DFT results

| Compound | Space group | System | expt. | Functional | Remark | Result |
|---|---|---|---|---|---|---|
| B1 scandium(III) nitride | - | - | volume = 10.94 Å³/atom (diffraction) | AM05 | - | volume 11.2 Å³/atom |
| Nb2Pd3Se8 | Pbam | - | - | PBE0@PBE | - | calculated band gap 1.80 eV |
| WReSe4 | P-6m2 | - | - | PBE+D3(BJ) | doubtful | lattice constant c 12.67 Å |
| ordered Hf0.25Zr0.25Ti0.5O2 | P-4m2 | - | - | PBE | - | lattice constant a 3.509 Å; lattice constant c 10.51 Å; density 6.335 g/cm³; mean distance to the nearest neighbour 1.988 Å |
| BiTaSe4 | I41/amd | - | - | PET-MAD-S 1.6 (machine-learned potential) | - | formation energy -0.45 eV/atom |
| NiAs-type PtSb | P63/mmc | - | - | PBE | - | density of states within about 0.2 eV of the Fermi level 0.477 states/eV per atom; mean Fermi velocity 7.470 10⁵ m/s; Drude plasma energy (mean over directions) 6.403 eV; Drude plasma energy (in the basal plane) 6.521 eV; Drude plasma energy (along c) 6.159 eV; resistivity times mean free path, ρλ (mean over directions) 10.57 10⁻¹⁶ Ω m² |
| rock-salt AgCl | Fm-3m | started as P21/m | - | PBEsol | - | energy relative to the rocksalt structure 0.23 meV/atom |
| MoTaS3Te | P3m1 | - | - | LDA | - | volume 18.8 Å³/atom |